As1 Ni1 Rh1 (P4/nmm, no. 129) / PBEsol / average DOS within approximately ±0.2 eV of the Fermi level: 0.162 states/eV per atom
ordered Mg0.625Zn0.375O (R3m, no. 160), ε_biax = -1.5% in the (0001) plane / rigid-ion Morse (force field) / strain energy: 4.981 meV/atom / average in-plane stress (tensile positive): -5.828 GPa
Co1 Pb2 Se4 Zn1 (P4/mmm, no. 123) / PBE+U (remark: doubtful) / maximum spin magnetic moment on a single atom: 1.420 μB
Hf1 O5 W1 (Pmn21, no. 31), ε_[100] = -2.4%, uniaxial / PBE / strain energy: 6.487 meV/atom / axial stress under uniaxial loading (tensile positive): -5.764 GPa
Cr2 In1 (I4/mmm, no. 139) / r²SCAN / density: 8.451 g/cm3 / mean nearest-neighbour (NN) spacing: 2.523 Å / lattice constant a: 3.012 Å / cell parameter along the c axis: 9.476 Å / average distance from the In site to its 14 nearest neighbors: 2.883 Å
In5GaP6 (P3m1), +1.5% uniaxial strain along [0001], other dimensions held / PBEsol / mean nearest-neighbour (NN) spacing: 2.506 Å / distance from gallium to the closest atom in its first coordination shell: 2.373 Å / longest Ga–neighbour distance in the first coordination sphere: 2.477 Å
Hf1 S7 Se1 Sn3 (P3m1, no. 156), 1.5 GPa / rev-vdW-DF2 / calculated energy gap: 0.6 eV
Bi1 In1 S1 Te2 (R3m, no. 160) / r2SCAN+D3(BJ) / ΔEf: -0.4 eV per atom
CdMgSn2O6 (R3), +2.4% biaxial strain in the (11-20) plane / PBE+D3 / average volume per atom: 13 Å³ per atom
Hf1 O4 Si1 (C2, no. 5) / PBE / ΔEf: -3.1 eV per atom [expt.: Hf1 O4 Si1 (I41/amd): formation enthalpy -2050 kJ/mol (powder, 298 K, drop solution calorimetry)]
Hf1 Ta1 V4 (R-3m, no. 166), ε_biax = -3% in the (11-20) plane / PBE / average volume per atom: 16 Å³ per atom
Al1 N1 Zr2 (P63/mmc, no. 194) / PBEsol / lattice constant a: 3.223 Å / cell parameter along the c axis: 14.32 Å / density: 5.761 g/cm3 / mean nearest-neighbour (NN) spacing: 2.429 Å / distance from zirconium to the closest atom in its first coordination shell: 2.248 Å / longest Zr–neighbour distance in the first coordination sphere: 2.248 Å